Crystal  Space group  System  Functional  Remark  Result  observed
LaY2Pd9  P4/mmm  neutral palladium vacancy defect (site 1 of 4), 24-atom cell, from the pure elements  DFT (r2SCAN)  -  energy of formation 1.28 eV  -
HfCo2Al5  I4/mmm  -  DFT (PBEsol)  -  density of electronic states g(E) within roughly 0.4 eV on either side of the Fermi level 0.450 states/eV per atom  -
Ti2TaBi  -  slab model of the (110) surface, about 12 Å thick, with As for the outermost Bi  HSE12s  -  density of electronic states g(E) within roughly 0.2 eV on either side of the Fermi level 0.616 states/eV per atom  -
(11-20)-oriented WCoNi2Si5 surface  P3m1  7.5 Å film  vdW-DF-cx  -  calculated band gap Eg 0.00 eV  -
Cs2Rb2OBr2  I4/mmm  fluorine dopant on an oxygen site, 1 in 5  SevenNet-0 (machine-learned potential)  -  energy of substitution -3.22 eV  -
(010)-oriented W2CoNi surface  C2/m  6.9 Å film  hybrid DFT (HSE06)  doubtful: it includes the strain energy of another functional's geometry  surface energy per unit area 1.70 J m-2  -
HfRhAs  P-62m  (10-10) surface, 22.9 Å film  hybrid DFT (HSE06)  -  calculated band gap Eg 0.00 eV  -
Be2HgZnS4  Cm  -  r2SCAN-L  -  calculated band gap Eg 2.00 eV  -
Mg5Hf3  P4/mmm  -  hybrid DFT (HSE06)  -  calculated band gap Eg 0.00 eV  -
Ta3InB2  P63/mmc  neutral tantalum vacancy defect (6-fold site), 36-atom cell  DFT (r2SCAN)  -  mean radial shift ⟨Δr⟩ of the defect's first neighbours (negative if inward) -0.008 Å; maximum change in position of a host atom 0.084 Å  -
HfRh2Cu  P4/mmm  neutral O interstitial, 32-atom cell, from the pure elements  rMS-RPBEl  doubtful: it includes the strain energy of another functional's geometry  energy of formation -0.15 eV  -
AgAl  P4/nmm  -  DFT (PBEsol)  -  volume 16.3 Å3/atom  AgAl (R-3m): volume = 17.18 Å³/atom (diffraction)